Compound & Space group & System & Method & Remark & Largest spin moment on one atom [μB] & lab value \\
\hline
Ag3Cr3Se2STe3 & Cm & - & rSCAN & - & 3.107 & - \\
MnBr2 & - & 2D slab & PBE & - & 4.437 & - \\
MnCr2O4 & F-43m & - & PBE+U & - & 4.561 & - \\
CoF2 & P42/mnm & (100) surface, thickness t = 11.5 Å & PBE+U & - & 2.784 & - \\
Cr4O4BrCl3 & - & sheet & PBE+U & - & 2.946 & - \\
Rb3Cr2Cl9 & P63/mmc & - & r2SCAN+rVV10 & - & 2.635 & - \\
ordered Sb2Se1.5Te1.5 & - & substitutional Bi impurity at the Te site (site 2 of 3) in a sheet, doped with 16.7% bismuth & r2SCAN+D3(BJ) & - & 0.085 & - \\
HfCoSi & F-43m & Ta substituting for Hf, 1 in 8 & PBEsol & - & 0.318 & - \\
Ga4Al3As7 & Cm & neutral Ga-site vacancy (site 4 of 4), calculated in a cell of 42 atoms & PBEsol & - & 0.096 & - \\
rutile-type VF2 & - & (001) surface, thickness t = 4.9 Å & PBE & - & 2.744 & - \\
K3P & P63/mmc & neutral K-site vacancy (9-fold site), calculated in a cell of 24 atoms & PBE & - & 0.265 & - \\
Na2SiO3 & Cmc21 & neutral Na-site vacancy, calculated in a cell of 36 atoms & PBEsol & - & 0.121 & - \\
GeCrTe3 & - & sheet & revTPSS & - & 3.062 & - \\
B2 CeTe & - & - & HSE06 & - & 1.355 & CeTe (NaCl structure, Fm-3m): ordered moment 0.2 μB (for Ce) \\
BaFe2Se3 & Pnma & (001) surface, 8.9 Å film & r²SCAN & not the ground state & 3.184 & - \\
CaCuF4 & I4/mcm & - & LDA & - & 0.001 & - \\
MnAl2O4 spinel & - & - & PBE & - & 4.363 & ordered moment 3.3 μB (spinel, for Mn, neutron diffraction) \\
NaCrSe2 & R-3m & (11-20) surface, thickness t = 3.8 Å & PBE & - & 2.989 & - \\
O3-type NaCrS2 & - & - & AM05 & - & 3.039 & ordered moment 2.48 μB (for Cr, powder neutron diffraction) \\
MnSe & R-3m & - & PBEsol & - & 4.079 & - \\
rhombohedral CrBr3 & - & - & r²SCAN & - & 3.046 & ordered moment 2.83 μB (rhombohedral BiI3 type, for Cr, polarized neutron diffraction) \\
VSnS2Se2 & Pm & 2D slab, 1 ML & LDA & doubtful & 0.936 & - \\
NbV2MoO6 & R3 & - & PBE & doubtful & 1.702 & - \\
CaHf2O5 & Cmcm & substitutional N impurity at the O site (next to 2 Ca and 2 Hf), 1 of 20 replaced & LDA & doubtful & 0.501 & - \\
TiNbO4 & F222 & - & PBE & - & 0.413 & - \\
GaSi11N16 & Pm & - & PBEsol & doubtful: the moment doesn't fit the electron count, so bands are partly filled on this k-mesh & 0.103 & - \\
HfTi2VO8 & Pm & - & WC & - & 0.972 & - \\
InCr3O4Cl4 & Pmm2 & - & r2SCAN+rVV10 & - & 2.492 & - \\
Hf12AsS20Se3 & R3 & - & r2SCAN+rVV10 & - & 0.273 & - \\
K4IrO4 & I4/m & (100) surface, thickness t = 11.7 Å & PBEsol & - & 1.104 & - \\
VBr3 & R-3 & sheet, 1 layer & optB88-vdW & - & 1.975 & - \\
ordered Si0.5Ge0.5O2 & P1 & neutral Si-site vacancy (site 2 of 2), calculated in a cell of 24 atoms & PBEsol & doubtful & 0.609 & - \\